[PBEsol] half-Heusler titanium cobalt antimonide, +0.8% biaxial strain in the (001) plane: lowest optical phonon frequency at Γ (imaginary shown as negative) = 230.2 cm^-1, lattice thermal conductivity (κxx + κyy + κzz)/3 at 300 K = 22.88 W/m-K, basal-plane (⊥ c) lattice thermal conductivity at T = 300 K = 22.65 W/m-K, κL,c(300 K) = 23.34 W/m-K, direction-averaged lattice contribution to the thermal conductivity at 300 K with every element isotopically pure = 23.42 W/m-K [experimental value: unstrained TiCoSb (F-43m): thermal conductivity = 19 W/(m K) (polycrystal, 295 K), thermal conductivity = 24 W/(m K) (polycrystal, 300 K, measured total); unstrained TiCoSb (half-Heusler, F-43m): thermal conductivity = 8.07 W/(m K) (300 K, lattice part, electronic part subtracted by Wiedemann-Franz law)]